| formula | symmetry | theory | remark | result | experimental value |
|---|---|---|---|---|---|
| Cu2MgO8P2 | P1, no. 1 | DFT-r2SCAN | - | largest local moment 0.72 μB; net magnetization 0.00 T; magnetic energy difference ΔE = E_other − EFM (lowest-energy other order) -7 meV per magnetic atom | - |
| CuFePtRh | P4mm, no. 99 | DFT-r2SCAN | - | largest local moment 3.43 μB; net magnetization 0.99 T; magnitude of the spin polarisation P at the Fermi energy 28 %; magnetic energy difference ΔE = E_other − EFM (lowest-energy other order) 100 meV per magnetic atom | - |
| MgMnGe | P4/nmm | DFT-r2SCAN | - | largest local moment 3.58 μB; net magnetization 0.00 T; magnitude of the spin polarisation P at the Fermi energy 0.0 %; magnetic energy difference ΔE = E_other − EFM (lowest-energy other order) -150 meV per magnetic atom | ordered moment = 3.3 μB (powder, for Mn, 2 K, neutron diffraction) |
| CrO6SbTi | P4_2nm, no. 102 | r²SCAN+U | - | largest local moment 2.43 μB; net magnetization 0.00 T; magnetic energy difference ΔE = E_other − EFM (lowest-energy other order) -3 meV per magnetic atom | - |
| K3Cu3AlF12 | R-3m | r²SCAN+rVV10 | - | largest local moment 0.72 μB; net magnetization 0.00 T; magnetic energy difference ΔE = E_other − EFM (lowest-energy other order) -50 meV per magnetic atom | - |
| Cl3Cr7Se9 | Cm, no. 8 | DFT-r2SCAN | - | largest local moment 3.07 μB; net magnetization 0.60 T; magnetic energy difference ΔE = E_other − EFM (lowest-energy other order) 18 meV per magnetic atom | - |
| GdNi12B6 | R-3m | DFT-r2SCAN | - | largest local moment 7.05 μB; net magnetization 0.00 T; magnitude of the spin polarisation P at the Fermi energy 0.0 %; magnetic energy difference ΔE = E_other − EFM (lowest-energy other order) -1 meV per magnetic atom | - |
| CuEr2Ge4O12 | P-1, no. 2 | DFT-PBE | 4f moments left out | largest local moment 0.63 μB; net magnetization 0.00 T; magnetic energy difference ΔE = E_other − EFM (lowest-energy other order) 0.0 meV per magnetic atom | - |
| FePZr | Pnma, no. 62 | DFT-r2SCAN | - | largest local moment 2.31 μB; net magnetization 0.00 T; magnitude of the spin polarisation P at the Fermi energy 0.0 %; magnetic energy difference ΔE = E_other − EFM (lowest-energy other order) -73 meV per magnetic atom | - |
| Cu3MnO12Pb4 | R3, no. 146 | DFT-r2SCAN | - | largest local moment 2.52 μB; net magnetization 0.00 T; magnetic energy difference ΔE = E_other − EFM (lowest-energy other order) -4 meV per magnetic atom | - |
| CrF6MnRb | P4_2/mmc, no. 131 | DFT-PBE | - | largest local moment 4.14 μB; net magnetization 0.68 T; magnetic energy difference ΔE = E_other − EFM (lowest-energy other order) 6 meV per magnetic atom | - |
| ClO7Rb2 | P2_1/m, no. 11 | DFT-r2SCAN | the magnetic order is undecided | largest local moment 0.29 μB; net magnetization 0.00 T; magnetic energy difference ΔE = E_other − EFM (lowest-energy other order) 0.0 meV per magnetic atom | - |